Q: What does r2SCAN meta-GGA give for NaGdTaNbO7 in Imma?
A: The mean atomic volume is 12.9 A^3/atom.

Q: What does r2SCAN meta-GGA give for Si₄TaW in P4/nmm?
A: The mean atomic volume is 13.9 A^3/atom.

Task: estimate the r²SCAN+U result for barium nickelate in P6₃cm.
Answer: mean atomic volume 13.2 A^3/atom
Experimentally, BaNiO3 (P63mc) has a volume of 13.20 Å³/atom (diffraction).

Task: estimate the r2SCAN meta-GGA result for C₂Mo₃ in C2/m.
Answer: mean atomic volume 11.6 A^3/atom